First-principles data

| Compound | Space group | Case | Functional | Remark | Result | experiment |
|---|---|---|---|---|---|---|
| orthorhombic Mg$_2$ZnS$_2$Te | Cmc2$_1$ | - | PET-OMat-S (machine-learned potential) | - | volume 25.2 Å3/atom | - |
| Cu2AuAl | P4/mmm | - | PET-OMAD-S (machine-learned potential) | - | enthalpy of formation -0.20 eV per atom | - |
| orthorhombic UPt | Cmcm | (001)-plane biaxial strain: +1.2% | PBEsol | doubtful: a label or description may not fit the structure that was computed | cell parameter a 4.482 Å; unit-cell parameter b 9.296 Å; c 3.903 Å; ρ 17.69 g/cc; average nearest-neighbour interatomic distance 2.643 Å; shortest U nearest-neighbour distance 2.643 Å | UPt (Cmcm): a = 3.703, b = 10.792, c = 4.391 Å (diffraction, on the paper's own axes) |
| CeFe3B2 | P6/mmm, No. 191 | - | r2SCAN | doubtful: it relaxed to a cell whose proportions differ from the given one's by over 8% | average DOS within approximately ±0.2 eV of the Fermi level 0.882 states/eV per atom; spin polarization near the Fermi level -67.15 %; largest local spin magnetic moment μ$_{spin}$ 1.694 Bohr magnetons | - |
| tetragonal ZnSn$_3$O$_4$ | P4mm | - | r2SCAN+rVV10 | - | ρ 5.937 g/cc; average nearest-neighbour interatomic distance 2.132 Å; cell parameter a 3.822 Å; c 18.59 Å; average distance from the Zn site to its 4 nearest neighbors 1.988 Å | - |
| Ta2TiWCo8 | P-4m2 | at 6 GPa | r2SCAN | - | average DOS within approximately ±0.4 eV of the Fermi level 1.054 states/eV per atom; spin polarization near the Fermi level -13.11 %; largest local spin magnetic moment μ$_{spin}$ 1.493 Bohr magnetons | - |
| SnSi7 | P-4m2 | - | r2SCAN | - | bulk modulus B$_0$ 88 GPa | - |
| tetragonal NaSr$_3$Pd | I4mm | - | AM05 | - | volume 42.2 Å3/atom | - |